Hf5Zr3Ti [P-62m] by DFT (r2SCAN) => crystallographic density Dx 10.16 g/cm³, energy relative to the most stable decomposition products 91 meV/atom, E_coh 5.88 eV/atom, electronic density of states at the Fermi level N(EF) 0.87 per eV per atom
SnBrF [Pna21] by DFT (r2SCAN) => cell volume per atom 25.8 Å³/atom
K2Pd3Te4 [Fddd], start: r²SCAN, carriers: electrons by G₀W₀@r²SCAN, with spin-orbit coupling where it matters, at 300 K => electron DOS effective mass (G0W0) 1.40 m_e
IrZnGa2 [P42/mnm] by DFT (r2SCAN) => cell volume per atom 17.5 Å³/atom
Hg3Cd3In [I4mm], (105) surface by DFT (r2SCAN) => surface energy 0.43 J/m^2
HgIn2S3I2 [C2] by r²SCAN+rVV10 with the gap of HSE06, with independent particles => film k at 193 nm 1.39, index of refraction of the film at 193 nm 2.32
ThVN3 [C2/c], (11-1) surface by DFT (r2SCAN) => surface energy 1.38 J/m^2
orthorhombic GeS [Pnma] by optB86b-vdW => cell volume per atom 20.4 Å³/atom; vs experiment: volume = 20.54 Å³/atom (diffraction)